According to r2SCAN, ScMo3B8 [Fmmm] has an average volume per atom of 9 Å3/atom.

According to r2SCAN+D4, Bi2 S2 Se1 [Pnma] has an average volume per atom of 26 Å3/atom.

According to r2SCAN, Ga3 Ni4 Zn1 [Cmmm] has an average volume per atom of 12 Å3/atom.

According to PBEsol, Cs3 Ir1 La1 O6 [R-3c] has an average volume per atom of 20 Å3/atom.

According to HSE06, Be1 Cu2 Se4 Si1 [I-4] has an average volume per atom of 20 Å3/atom.

At the r2SCAN+rVV10 level, Ge1 In2 N4 Zn1 [I-42m] shows an average volume per atom of 13 Å3/atom.

According to r2SCAN+rVV10, Al1 Br5 Hg2 [P2₁] has an average volume per atom of 32 Å3/atom.

According to PBEsol, zinc tantalate [R3] has an average volume per atom of 12 Å3/atom. Experimentally, ZnTa2O6 (Pbcn) has a volume of 11.32 Å³/atom (diffraction).

At the HSE06 level, Al4 Cu1 Na3 O8 [P1] shows an average volume per atom of 12 Å3/atom.

At the PBEsol level, HfTa2SiB4 [P-6m2] shows an average volume per atom of 11 Å3/atom.

At the HSE06+D3 level, Ba1 Cu2 Te2 [Pnma] shows an average volume per atom of 24 Å3/atom.

At the r2SCAN level, Rh1 Ru1 Y2 [Fm-3m] shows an average volume per atom of 20 Å3/atom.

At the r2SCAN level, Au1 Co1 Hf1 Zn1 [I-4m2] shows an average volume per atom of 16 Å3/atom.

According to r2SCAN+rVV10, ZnBe2Se3 [Imm2] has an average volume per atom of 19 Å3/atom.

At the r2SCAN level, Co1 Cu1 O2 [P6₃/mmc] shows an average volume per atom of 10 Å3/atom. When Co1 Cu1 O2 (R-3m) is measured, the volume is 10.05 Å³/atom (diffraction).

According to r2SCAN+U, CuCrO2 [R-3m] has an average volume per atom of 11 Å3/atom. Measurements on CuCrO2 (R-3m) find a volume of 10.91 Å³/atom (diffraction).